{"formula": "ordered BeZnS0.5Te1.5", "sg": "Pmm2", "xc": "PBEsol+U", "onset of strong absorption (10 per μm) [eV]": 3.028, "reflectance at 589 nm [%]": 27.12, "refractive index at 589 nm": 3.172, "extinction coefficient at 589 nm": 0.040, "refractive index at 193 nm": 1.655, "extinction coefficient at 193 nm": 2.722}
{"formula": "Ta2Co2AlAs", "sg": "Pmm2", "xc": "r²SCAN", "volume [Å³ per atom]": 15.3}
{"formula": "half-Heusler titanium nickel stannide", "xc": "BLYP", "shear modulus (Hill average) [GPa]": 65.40, "Young's modulus (Hill average) [GPa]": 166.6, "elastic constant C11 [GPa]": 207.6, "elastic constant C12 [GPa]": 79.94, "elastic constant C44 [GPa]": 66.45, "expt.": "shear modulus 67.5 GPa (half-Heusler, isotropic polycrystal, printed as c44, RUS), Young's modulus 171.6 GPa"}
{"formula": "BaMn2F6", "sg": "P-31m", "xc": "PBEsol+DMFT", "largest lasting moment of a d shell in the paramagnet [μB]": 4.919, "largest instantaneous moment of a d shell [μB]": 4.927}
{"formula": "Na4NpO5", "sg": "I4/m", "xc": "PBEsol+SOC", "largest spin moment on one atom [μB]": 0.967, "largest orbital moment on one atom, in size [μB]": 0.620}
{"formula": "Ba2Al2O5", "sg": "P4/mmm", "case": "under 20 GPa", "xc": "PBE0", "theoretical smallest direct gap [eV]": 3.329}
{"formula": "Co3PtAl2", "sg": "Cm", "xc": "PET-OMat-S (machine-learned potential)", "remark": "without LO-TO splitting", "highest zone-center phonon [cm⁻¹]": 360}
{"formula": "CrCoCuIn", "sg": "P4/nmm", "xc": "r²SCAN", "theoretical band gap [eV]": 0.00}